Formula & Space group & Case & Method & Remark & Highest optical phonon frequency at Γ [cm⁻¹] & measured \\
\hline
strontium iridium rhodium oxide SrIrRhO$_{6}$ & P312, no. 149 & - & PBEsol & without LO-TO splitting & 662 & - \\
Ga$_{2}$AlPBi$_{2}$ & Imm2, no. 44 & - & PET-OMAD-S (machine-learned potential) & without LO-TO splitting & 359 & - \\
Ti2PdNi3Al2 & P-4m2 & +1.5% shear strain between [001] and [100] & PBEsol & without LO-TO splitting & 348 & - \\
titanium iron oxide TiFeO$_{3}$ & Amm2, no. 38 & - & r2SCAN & doubtful: the run may have ended in a false, metastable or unconverged electronic or spin state; without LO-TO splitting & 623 & TiFeO3 (ilmenite, R-3): highest zone-centre phonon 681.7 cm⁻¹ (300 K, Raman spectroscopy) \\
titanium silver carbide Ti$_{2}$Ag$_{2}$C & R$\bar{3}$m, no. 166 & - & MACE-MPA-0 (machine-learned potential) & without LO-TO splitting & 517 & - \\
indium aluminum arsenide InAl$_{3}$As$_{4}$ & P3m1, no. 156 & - & r2SCAN & without LO-TO splitting & 378 & - \\
MgGeAs2O8 & C2/m & on the lattice of MgGeP2O8 & PBEsol & without LO-TO splitting & 952 & - \\
Ti4ZnInC2 & P-6m2 & - & HSE06 & without LO-TO splitting & 653 & - \\
GeTe$_{2}$ & P2$_{1}$/c, no. 14 & with the lattice vectors of SiTe$_{2}$ & r²SCAN+D3(BJ) & without LO-TO splitting & 252 & - \\
molybdenum vanadium nitride MoV$_{2}$N & P4/nmm, no. 129 & - & SevenNet-l3i5 (machine-learned potential) & without LO-TO splitting & 624 & - \\
intermetallic WPt$_{5}$ & P$\bar{6}$2m, no. 189 & - & r2SCAN & without LO-TO splitting & 184 & - \\
MoBr3 & R-3c & - & r2SCAN & not the ground state; without LO-TO splitting & 215 & - \\
Al$_{4}$AsSb$_{3}$ & Amm2, no. 38 & - & r2SCAN & without LO-TO splitting & 356 & - \\
magnesium zinc oxide MgZn$_{5}$O$_{6}$ & P$\bar{3}$m1, no. 164 & +1% uniaxial deformation along [0001], cell otherwise fixed & r2SCAN & without LO-TO splitting & 612 & - \\
Ti$_{2}$GeO & R3m, no. 160 & - & HSE12 & without LO-TO splitting & 500 & - \\
NaCl-type ZrS & - & - & LDA & without LO-TO splitting & 271 & - \\
monoclinic Al4As4GaInP2 & Cm & +3% biaxial strain in the (100) plane & PBEsol & without LO-TO splitting & 397 & - \\
Ag5Cu3 & P4/mmm & -0.75% uniaxial strain along [110] & r2SCAN & without LO-TO splitting & 222 & - \\
InSiTe2S & C2 & - & HSE06+D3(BJ) & without LO-TO splitting & 549 & - \\
Cu$_{2}$Ga$_{2}$STe$_{3}$ & C2, no. 5 & strained +1.8% in shear between [100] and [010] & PET-OMat-S+D3(BJ) (machine-learned potential) & without LO-TO splitting & 304 & - \\
HfMgAl2 & P4/mmm & - & PBEsol & without LO-TO splitting & 318 & - \\
BeAl$_{2}$Te$_{3}$Se & P1, no. 1 & - & PBEsol & without LO-TO splitting & 472 & - \\
gallium vanadium oxide GaVO$_{4}$ & I$\bar{4}$, no. 82 & at 2 GPa & PBEsol & without LO-TO splitting & 928 & - \\
Cu2O & Pn-3m & +3% shear strain between [110] and [001] & rigid-ion Morse (force field) & without LO-TO splitting & 708 & unstrained Cu2O (cuprite, Pn-3m): highest zone-centre phonon 605 cm⁻¹ (single crystal, infrared reflectance with Kramers-Kronig transformation) \\
lanthanum copper tin sulfide LaCuSnS$_{3}$ & P2$_{1}$/m, no. 11 & - & PBEsol & without LO-TO splitting & 289 & - \\
RuPtNiSi3 & R3m & - & PET-OMat-S (machine-learned potential) & without LO-TO splitting & 390 & - \\
Ni4SnSiO8 & F-43m & - & PBEsol & without LO-TO splitting & 728 & - \\
PtS6F2 & C2/m & on the lattice of NiS6F2 & rVV10 & without LO-TO splitting & 512 & - \\
potassium tin arsenide KSnAs & P3m1, no. 156 & - & PET-MAD-S 1.6 (machine-learned potential) & without LO-TO splitting & 206 & - \\
ZrSn2GeO8 & I-4 & - & r2SCAN & without LO-TO splitting & 754 & - \\
Mg$_{4}$SiGeO$_{8}$ & F$\bar{4}$3m, no. 216 & - & MACE-MPA-0 (machine-learned potential) & without LO-TO splitting & 745 & - \\
Cu$_{2}$SiS$_{3}$ & Cmc2$_{1}$, no. 36 & - & r2SCAN & without LO-TO splitting & 553 & - \\